When KBa3Hf2Nb2O12 (R-3m) is calculated with r²SCAN+rVV10, from the Fermi surface, the average plasma frequency ω_p is 1.74 eV.
When HfZr2O (Pnna) is calculated with r2SCAN, the computed energy gap is 0.00 eV.
We ran r2SCAN on LiPd2Si (Fm-3m) and found that its ΔH_f is -0.68 eV atom⁻¹.
When RuB2 (Pmmn) is measured, the density is 7.567 g/cm³ (X-ray). We ran HSE06+D3 on ReB2-type RuB2 (P63/mmc) and found that its theoretical density is 7.97 g/cm3 and its ΔE vs. competing phases is 26 meV per atom.
We ran r²SCAN+U on LiMnF3 (P-3c1) (remark: the magnetic order is undecided) and found that its net spin moment is 0.00 μ_B/atom.
When ordered Hg0.5Cd0.5Te (R3m) (temperature: 300, bands: hse06, doping: 20) is calculated with Boltzmann transport at a constant relaxation time (r²SCAN's bands fitted to HSE06's, with spin-orbit coupling), the (S²σ)_max for electron doping (CRTA, τ = 10 fs, T = 300 K) is 0.6 μW/(cm K²), the peak thermoelectric power factor (PF) for electrons along the most favorable axis at 300 K with a constant relaxation time of 10 fs is 0.7 μW/(cm K²), the n-type PF_best/PF_worst at 300 K and the optimal doping for the best axis is 1.2, the constant-relaxation-time thermoelectric power for 10²⁰ holes/cm³ at 300 K is 94 μV/K, the hole m*_cond at p = 10²⁰ cm⁻³ and 300 K is 0.53 m0 and the complexity factor N_v*K* at a hole doping level of 10²⁰ cm⁻³ and T = 300 K is 1.6.
We ran r²SCAN+rVV10 on HfAu2 (I4/mmm) and found that its mean atomic volume is 18.1 A^3/atom.
We ran r²SCAN with independent particles and G0W0's gap, where absorption reaches 1 per μm on In3O3F2 (C2/m) (gap: G0W0, wavelength: 589, thickness: 500) (remark: by direct transitions alone, 0.20 eV above the indirect gap) and found that its photon energy at which the absorption coefficient reaches 1 μm⁻¹ is 4.12 eV.
When ScRu2Sb (Fm-3m) is calculated with r2SCAN, the computed energy gap is 0.00 eV.
In the lab, K2Cd2Te3 (P21/c) shows a band gap of 1.93 eV (optical). We ran HSE06 on K2Cd2Te3 (P4_12_12) and found that its computed smallest direct gap is 1.93 eV.
We ran HSE06 on Mg5Sc2O8 (I4/mmm) and found that its computed energy gap is 4.86 eV.
We ran HSE06 on ordered Ba0.8Sr0.2O (I4/m) and found that its mean atomic volume is 20.4 A^3/atom.